Formula & Space group & Case & Functional & Remark & Result & lab value \\
\hline
Cu2MgSiSe4 & Pmn21 & (010) surface & HSE06, as a correction to r2SCAN+rVV10 & - & ionisation energy by HSE06 5.63 eV; electron affinity by HSE06 3.48 eV & - \\
silicon monotelluride (SiTe) & Cmc2$_1$, no. 36 & (010) slab & HSE06, as a correction to r2SCAN+rVV10 & - & ionisation energy by HSE06 4.90 eV; electron affinity by HSE06 3.90 eV & - \\
Sn$_2$Cd$_2$As$_3$P (101) surface & C2, no. 5 & - & HSE06, as a correction to r2SCAN+rVV10 & - & ionisation energy by HSE06 5.20 eV; electron affinity by HSE06 4.54 eV & - \\
AlLiTeSe (010) surface & Cc, no. 9 & - & HSE06, as a correction to r2SCAN+rVV10 & - & ionisation energy by HSE06 6.29 eV; electron affinity by HSE06 at the most stable face 3.11 eV & - \\
ZnAg$_2$SiSe$_3$S (11$\bar{2}$) surface & Cm, no. 8 & - & HSE06, as a correction to r2SCAN+rVV10 & about 0.9 eV more on a face of like energy & ionisation energy by HSE06 5.66 eV; electron affinity by HSE06 at the most stable face 3.98 eV & - \\
wolframite-type scandium tantalate (010) surface & P2/c, no. 13 & - & HSE06, as a correction to r2SCAN+rVV10 & - & ionisation energy by HSE06 8.16 eV; electron affinity by HSE06 at the most stable face 2.33 eV & - \\
zinc-blende CdS & F-43m & (110) surface & HSE06, as a correction to r2SCAN+rVV10 & - & ionisation energy by HSE06 6.66 eV; electron affinity by HSE06 4.52 eV & CdS (P63mc): electron affinity = 4.5 eV (n-type); CdS (phase not stated): ionisation energy = 6.7 eV (single crystal, (110) face, 1x1 surface) \\
ZnGeAsP (110) surface & I2$_1$2$_1$2$_1$, no. 24 & - & HSE06, as a correction to r2SCAN+rVV10 & about 0.4 eV less on a face of like energy & ionisation energy by HSE06 5.43 eV; electron affinity by HSE06 3.76 eV & - \\
SrNdAlO4 & I4mm & (110) surface & HSE06, as a correction to r2SCAN+rVV10 & 4f levels left out & ionisation energy by HSE06 6.89 eV; electron affinity by HSE06 at the most stable face 2.18 eV & - \\
chalcopyrite copper aluminum disulfide (101) surface & - & - & HSE06, as a correction to r2SCAN+rVV10 & - & ionisation energy by HSE06 6.27 eV; electron affinity by HSE06 3.13 eV & - \\
AlKTe$_2$ (110) surface & I4/mcm, no. 140 & - & HSE06, as a correction to r2SCAN+rVV10 & about 2.3 eV more on a face of like energy & ionisation energy by HSE06 3.51 eV; electron affinity by HSE06 at the most stable face 1.09 eV & - \\
orthorhombic germanium disulfide (111) surface & - & - & HSE06, as a correction to r2SCAN+rVV10 & - & ionisation energy by HSE06 7.08 eV; electron affinity by HSE06 at the most stable face 3.55 eV & - \\
ZnBeSi2N4 & Pc & (010) surface, against: TiO2 & HSE06, as a correction to r2SCAN+rVV10 & about 0.4 eV less on a face of like energy & ionisation energy by HSE06 7.32 eV; electron affinity by HSE06 1.08 eV & - \\
As$_8$Te$_3$S$_9$ (001) surface & P$\bar{1}$, no. 2 & - & HSE06, as a correction to r2SCAN+rVV10 & - & ionisation energy by HSE06 5.36 eV; electron affinity by HSE06 4.33 eV & - \\
HgP (0001) surface & R$\bar{3}$m, no. 166 & - & HSE06, as a correction to r2SCAN+rVV10 & - & ionisation energy by HSE06 4.84 eV; electron affinity by HSE06 at the most stable face 4.52 eV & - \\
In$_4$CdSb$_4$Se (010) surface & Imm2, no. 44 & - & HSE06, as a correction to r2SCAN+rVV10 & - & ionisation energy by HSE06 4.84 eV; electron affinity by HSE06 at the most stable face 4.26 eV & - \\
beta-chromium arsenate (100) surface & - & - & HSE06, as a correction to r2SCAN+rVV10 & about 1.4 eV more on a face of like energy; a learned potential puts a cut that couldn't be used 0.24 J/m² lower & ionisation energy by HSE06 7.16 eV; electron affinity by HSE06 at the most stable face 2.86 eV & - \\
ZnGdCsTe$_3$ (010) surface & Cmcm, no. 63 & - & HSE06, as a correction to r2SCAN+rVV10 & - & ionisation energy by HSE06 3.13 eV; electron affinity by HSE06 1.09 eV & - \\
ScHCl$_2$ (0001) surface & P6$_3$/mmc, no. 194 & - & HSE06, as a correction to r2SCAN+rVV10 & - & ionisation energy by HSE06 7.38 eV; electron affinity by HSE06 3.23 eV & - \\
chalcopyrite lithium gallium telluride (110) surface & I$\bar{4}$2d, no. 122 & - & HSE06, as a correction to r2SCAN+rVV10 & about 0.4 eV less on a face of like energy & ionisation energy by HSE06 5.90 eV; electron affinity by HSE06 3.40 eV & - \\
Ba$_2$SiTe$_4$ (10$\bar{1}$) surface & P2$_1$/m, no. 11 & - & HSE06, as a correction to r2SCAN+rVV10 & - & ionisation energy by HSE06 4.17 eV; electron affinity by HSE06 at the most stable face 2.51 eV & - \\
Al$_8$SiO$_{14}$ (100) surface & Pmc2$_1$, no. 26 & atoms: as cut & HSE06, as a correction to r2SCAN & a learned potential puts a cut that couldn't be used 0.58 J/m² lower & ionisation energy by HSE06 6.41 eV; electron affinity by HSE06 1.29 eV & - \\
CuNiCr2O8 & P-1 & (01-2) surface & HSE06, as a correction to r2SCAN+U+rVV10 & about 1.1 eV more on a face of like energy & ionisation energy by HSE06 8.60 eV; electron affinity by HSE06 at the most stable face 5.75 eV & - \\
NiAg$_2$Sr$_2$O$_2$Se$_2$ (105) surface & I4/mmm, no. 139 & - & HSE06, as a correction to r2SCAN+rVV10 & a learned potential puts a cut that couldn't be used 0.06 J/m² lower & ionisation energy by HSE06 4.97 eV; electron affinity by HSE06 at the most stable face 3.21 eV & - \\
hexagonal gallium nitride (10$\bar{1}$0) surface & - & - & HSE06, as a correction to r2SCAN+rVV10 & - & ionisation energy by HSE06 6.39 eV; electron affinity by HSE06 3.15 eV & electron affinity = 4.06 eV ((10-10) face, scanning tunnelling spectroscopy in vacuum); GaN (P63mc): ionisation energy = 7.5 eV (p-type; sum of electron affinity and band gap) \\
SnTl$_2$Cl$_4$F$_2$ (101) surface & I4/mmm, no. 139 & - & HSE06, as a correction to r2SCAN+rVV10 & - & ionisation energy by HSE06 8.21 eV; electron affinity by HSE06 at the most stable face 3.55 eV & - \\
columbite-type nickel metavanadate (010) surface & - & - & HSE06, as a correction to r2SCAN+U+rVV10 & - & ionisation energy by HSE06 8.75 eV; electron affinity by HSE06 at the most stable face 5.72 eV & - \\
Mg$_3$Na$_2$F$_8$ (100) surface & C2/m, no. 12 & - & HSE06, as a correction to r2SCAN+rVV10 & - & ionisation energy by HSE06 8.33 eV; electron affinity by HSE06 at the most stable face -0.81 eV & - \\
ilmenite potassium metaantimonate (0001) surface & - & - & HSE06, as a correction to r2SCAN+rVV10 & - & ionisation energy by HSE06 4.93 eV; electron affinity by HSE06 at the most stable face 0.25 eV & - \\
In$_4$Sb$_3$P (010) surface & Pmm2, no. 25 & - & HSE06, as a correction to r2SCAN+rVV10 & - & ionisation energy by HSE06 4.75 eV; electron affinity by HSE06 at the most stable face 4.29 eV & - \\
CaHf(BO3)2 & R-3 & (01-12) surface & HSE06, as a correction to r2SCAN+rVV10 & - & ionisation energy by HSE06 8.71 eV; electron affinity by HSE06 at the most stable face 1.71 eV & - \\
silicon monoselenide (SiSe) & Pnma, no. 62 & (100) slab & HSE06, as a correction to r2SCAN+rVV10 & - & ionisation energy by HSE06 4.74 eV; electron affinity by HSE06 4.02 eV & - \\